| Compound | Symmetry | System | Theory | Remark | Result | experiment |
|---|---|---|---|---|---|---|
| C14 Laves phase Fe2Ti | - | +3.6% uniaxial strain parallel to [0001] | SevenNet-l3i5 (machine-learned potential) | - | energy relative to the unstrained cell 6.406 meV/atom; uniaxial stress, positive in tension 4.604 GPa | - |
| SrCaMn2O5 | Pmmm | - | WC | - | net magnetic moment 0.76 μB per atom | - |
| TiHfO4 | #7 | -0.75% uniaxial strain parallel to [001] | HSE06 | - | theoretical band gap 4.86 eV | TiHfO4 (orthorhombic, Pbcn): optical gap 3.42 eV (film, annealed, indirect allowed transition, XPS Hf:Ti 0.38:0.62, optical absorption) |
| CoAgAl | I4mm | - | PBE | - | lattice constant a 2.922 Å; lattice constant c 9.833 Å; density 7.666 g/cm³; mean distance to the nearest neighbour 2.518 Å; shortest distance from Al to its first shell of neighbours 2.397 Å; longest distance from Al to its first shell of neighbours 2.397 Å | - |
| Al2InNSb2 | #119 | - | PET-OMat-S (machine-learned potential) | - | lowest optical phonon at the zone centre (negative if imaginary) 30.16 cm⁻¹ | - |
| SiSSe | P3m1 | - | HSE06 | - | theoretical band gap 1.36 eV | - |
| Sn2ZrTiO6 | P4mm | at 4 GPa | PBE | - | lattice constant a 5.567 Å; lattice constant c 4.364 Å; density 5.802 g/cm³; mean distance to the nearest neighbour 2.003 Å; shortest distance from O to its first shell of neighbours 1.728 Å; longest distance from O to its first shell of neighbours 2.092 Å | - |
| Sb2SeTe2 | - | 2D slab, biaxial in-plane strain ε = -1% | PBEsol | doubtful | ionization potential 5.35 eV | - |
| YInScN3 | #164 | - | PBE | doubtful | mean electronic relative permittivity 10.58; long-wavelength refractive index (mean over directions) 3.253 | - |
| CrCoO4 | #63 | (010) biaxial strain, ε = +2.4% | MACE-MPA-0 (machine-learned potential) | - | volume 13.1 Å³ per atom | unstrained CrCoO4 (Cmcm): volume 11.92 Å³/atom (diffraction) |
| ZnSiO3 | #44 | starting from the monoclinic Cm structure | PBEsol | - | formation energy -2.14 eV per atom | ZnSiO3 (phase not stated): formation enthalpy -1260 kJ/mol, or -2.612 eV/atom (298 K) |
| Al3NP2 | P3m1 | - | PET-OMat-S (machine-learned potential) | - | bulk modulus 95 GPa | - |
| TiZrSi2 | #31 | - | PBE | - | lattice constant a 3.727 Å; lattice constant b 6.772 Å; lattice constant c 5.183 Å; density 4.957 g/cm³; mean distance to the nearest neighbour 2.545 Å; shortest distance from Zr to its first shell of neighbours 2.704 Å | - |
| spinel Sn3N4 | #227 | - | SCAN | - | theoretical band gap 0.55 eV | band gap 1.6 eV (γ, spinel, direct, approximate) |
| SnTiBa2O6 | #225 | - | PBE | - | static dielectric constant 37.3 | - |
| Hf3TiO8 | I-42m | -1.2% uniaxial strain along [110] | PBE | - | volume 11.1 Å³ per atom | - |
| Li3N | P6/mmm | +3% biaxial strain in the (10-10) plane, other dimensions held | PBE | doubtful | mean electronic relative permittivity 5.950 | - |
| Li4Ag3NaS4 | #215 | - | r2SCAN | doubtful: it includes the strain energy of another functional's geometry | formation energy -0.92 eV per atom | - |
| MnFe2Ni9 | P-3m1 | +3% biaxial strain in the (0001) plane | PBE | - | density of states within about 0.4 eV of the Fermi level 0.794 states/eV per atom; spin polarisation near the Fermi level -42.69 %; largest spin moment on one atom 3.232 μB | - |
| InAu4Ge | #187 | - | PBE | - | density 14.02 g/cm³; mean distance to the nearest neighbour 2.809 Å; lattice constant a 4.816 Å; lattice constant c 5.752 Å; mean distance from the Au site to its first shell of neighbours 3.048 Å | - |
| NiBiO3 | #161 | - | PBEsol | - | volume 11.1 Å³ per atom | - |
| Co6MoNb | #187 | - | r²SCAN+rVV10 | doubtful | density of states within about 0.2 eV of the Fermi level 0.470 states/eV per atom; spin polarisation near the Fermi level -26.87 %; largest spin moment on one atom 0.744 μB | - |
| spherocobaltite (CoCO3) | - | +3% [0001] uniaxial strain, lateral dimensions fixed | PBE | - | lowest optical phonon at the zone centre (negative if imaginary) 152.0 cm⁻¹ | - |
| PbSrPI | - | 2D slab | PBEsol | - | lattice constant a 4.239 Å; mean distance to the nearest neighbour 2.967 Å; height between the outermost atoms 5.263 Å | - |
| InGaZnO4 | R3m | +1.5% biaxial strain in the (0001) plane, other dimensions held | r2SCAN | - | mean electron effective mass 0.21 electron masses | unstrained InGaZnO4 (R-3m): electron mass 0.2 m_e (Seebeck coefficient against carrier density) |
| Ga5In3Te3Se5 | #156 | - | PBE+D3(BJ) | - | volume 28.2 Å³ per atom | - |
| B1 InP | - | - | PET-MAD-S 1.6 (machine-learned potential) | - | formation energy -0.10 eV per atom | InP (F-43m): formation enthalpy -88.7 kJ/mol, or -0.46 eV/atom (298 K) |
| Zr2SnBaO6 | #25 | - | PW91 | - | theoretical band gap 2.97 eV | - |
| Mg6CdZnO8 | P4/mmm | +2% uniaxial strain along [001], other dimensions held | PBEsol | doubtful | hole mass (harmonic mean over directions) 0.632 m_e | - |
| Co3IrSi4 | #146 | - | r2SCAN | - | lattice constant a 6.343 Å; lattice constant c 7.799 Å; density 8.824 g/cm³; mean distance to the nearest neighbour 2.323 Å; shortest distance from Co to its first shell of neighbours 2.298 Å; longest distance from Co to its first shell of neighbours 2.791 Å | - |
| AgCsO | #139 | - | SevenNet-0 (machine-learned potential) | - | volume 28.6 Å³ per atom | volume 26.96 Å³/atom (diffraction) |
| In4La3Cl | #140 | - | PET-OMat-S (machine-learned potential) | - | shear modulus (Hill average) 32.03 GPa; Young's modulus (Hill average) 79.13 GPa; elastic constant C11 92.71 GPa; elastic constant C12 18.83 GPa; elastic constant C13 33.49 GPa; elastic constant C33 92.59 GPa | - |